DFT results

compound  space group  measured  functional  average volume per atom [Å³ per atom]
Gd2CrN2  I4/mmm  -  r²SCAN  15.9
manganese iron boride (MnFe₂B₄)  No. 71  -  r²SCAN  7.9
strontium tin arsenide (SrSn₂As₂)  No. 166  volume 27.27 Å³/atom (diffraction)  r²SCAN  28.1
scandium iron silicide (ScFeSi₃)  No. 107  -  r²SCAN  14.7
GaSn3Sb4  Pm-3m  -  r²SCAN  27.7
BeSiB₂S₆  No. 5  -  r2SCAN+rVV10  15.8
fluorite-type barium dibromide  No. 225  BaBr2 (Pnma): volume 33.90 Å³/atom (diffraction)  r²SCAN  38.4
bismuth disulfide  No. 12  -  r2SCAN+rVV10  24.0